First-principles data

1. 1T-PtS₂, +1.5% biaxial strain in the (10-10) plane: HSE06+D3 (remark: without LO-TO splitting) ω_max(Γ) 349 1/cm [experiment: PtS2 (P-3m1): highest zone-centre phonon = 343 cm⁻¹ (film, Raman)]
2. B-V₂O₅ (space group C2/c): PBEsol (remark: without LO-TO splitting) ω_max(Γ) 944 1/cm [experiment: V2O5 (layered V2O5 (PDF 41-1426), Pmmn): highest zone-centre phonon = 996 cm⁻¹ (powder, operando Raman spectroscopy)]
3. Ca2LaTaO6 (space group R-3), -0.8% biaxial strain in the (0001) plane: PBEsol (remark: without LO-TO splitting) ω_max(Γ) 761 1/cm
4. Pb₂SeTe (space group P3m1), at 0.5 GPa: r2SCAN (remark: without LO-TO splitting) ω_max(Γ) 141 1/cm
5. LaBaCl₅ (space group C2/c): PBEsol (remark: without LO-TO splitting) ω_max(Γ) 252 1/cm
6. TlNi₆Ta (space group P4/mmm): HSE06 (remark: without LO-TO splitting) ω_max(Γ) 257 1/cm
7. chalcopyrite CdGeP₂ (space group I4̄2d): MACE-MPA-0 (machine-learned potential) (remark: without LO-TO splitting) ω_max(Γ) 321 1/cm
8. HfSeTe (space group P3̄m1): HSE06+D3(BJ) (remark: without LO-TO splitting) ω_max(Γ) 228 1/cm
9. Ag₅Sc (space group F4̄3m): HSE06 (remark: without LO-TO splitting) ω_max(Γ) 264 1/cm
10. Fe2Pt (space group Fd-3m): r2SCAN (remark: without LO-TO splitting) ω_max(Γ) 441 1/cm
11. rutile VO₂, at 2.5 GPa: SevenNet-l3i5 (machine-learned potential) (remark: without LO-TO splitting) ω_max(Γ) 721 1/cm [experiment: VO2 (low-temperature phase, P21/c) at ambient pressure: highest zone-centre phonon = 710 cm⁻¹ (infrared-active, E perpendicular to a_m, infrared spectroscopy)]
12. Ta₂Si (space group P3̄m1), -3% biaxial strain in the (10-10) plane: HSE06 (remark: without LO-TO splitting) ω_max(Γ) 448 1/cm
13. Mg₂Pb₂S₃Se (space group Pmm2): HSE06 (remark: without LO-TO splitting) ω_max(Γ) 338 1/cm
14. Li₂NaN (space group I4̄m2): MACE-MPA-0 (machine-learned potential) (remark: without LO-TO splitting) ω_max(Γ) 693 1/cm
15. ZnRh₃Ca₂ (space group R3̄m): HSE06 (remark: without LO-TO splitting) ω_max(Γ) 254 1/cm
16. GaMn₂C (space group P6₃/mmc), on the lattice of Mo2GaC: PBEsol (remark: without LO-TO splitting) ω_max(Γ) 545 1/cm